GW (G0W0@PBEsol) gives tetragonal yttrium niobate (YNbO$_4$) in #115 a calculated smallest direct gap of 3.358 eV. Experimentally, YNbO4 (monoclinic fergusonite, C2/c) has a band gap of 4.55 eV (powder, UV-vis diffuse reflectance).
mBJ predicts that trigonal MgZn$_2$S$_3$ in #156 ((0001) biaxial strain, ε = +3%) has a calculated smallest direct gap of 3.829 eV.